Simulation summary

Q: What does PBE give for CaFCl(112̄0) surface (P6₃/mmc, #194) (d_slab = 5.9 Å)?
A: The ionization potential (IP) is 6.71 eV.

Q: What does MACE-MPA-0 (machine-learned potential) give for InGa₂AlP₄ (Cm, #8)?
A: The formation energy from the elements is -0.41 eV/atom.

Q: What does PET-OMAD-S (machine-learned potential) give for KNaGeAs₂ (C2, #5)?
A: The mean atomic volume is 27.8 Å³ per atom.

Task: estimate the rVV10 result for Sn₂W₂S₄Te₃Se (P3m1, #156).
Answer: density 6.646 g/cc, average nearest-neighbor distance 2.680 Å, lattice parameter along the a axis 3.527 Å, c 27.72 Å, avg. distance from Se to its 3 NNs 2.753 Å and avg. distance from Te to its 3 NNs 3.033 Å

Task: estimate the PBE+D3(BJ) result for ZrSnS₂Se₂ (Pm, #6).
Answer: lowest Γ-point phonon frequency excluding acoustic modes (imaginary reported as negative) 38.12 cm^-1

Q: What does rigid-ion Morse (force field) give for Zr2SnGeO8 (I-42m)?
A: The mean atomic volume is 11.0 Å³ per atom.

Task: estimate the PBE result for Mn3Pd3Si2Ge (P-6).
Answer: magnetization M 1.03 μB per atom

Task: estimate the PET-OMAD-S (machine-learned potential) result for IrCuAl2 (P4/mmm).
Answer: formation energy from the elements -0.57 eV/atom

Q: What does PBE give for rutile TiO₂ (P4₂/mnm, #136) (remark: doubtful: it includes the strain energy of another functional's geometry)?
A: The formation energy from the elements is -3.02 eV/atom.
Measurements on it find a formation enthalpy of -218 kcal/mol (rutile, 298 K).

Task: estimate the PBE result for PdZrWS₆ (Cm, #8).
Answer: DOS within ~0.4 eV of EF 0.204 states/eV per atom

Task: estimate the PBEsol result for the neutral zinc vacancy (VZn) (site 1 of 2) in MgCdZn₂O₄ (P3m1, #156) (simulation box of 32 atoms).
Answer: average nearest-neighbor outward relaxation at the defect site 0.172 Å and maximum atomic displacement in the host lattice 0.178 Å

Task: estimate the PBEsol+D3 result for a 2D form of beta-GaSe (3L).
Answer: ionization potential (IP) 5.22 eV
In experiments on GaSe (P-6m2), the ionisation energy is 5.4 eV (ultraviolet photoemission in ultrahigh vacuum).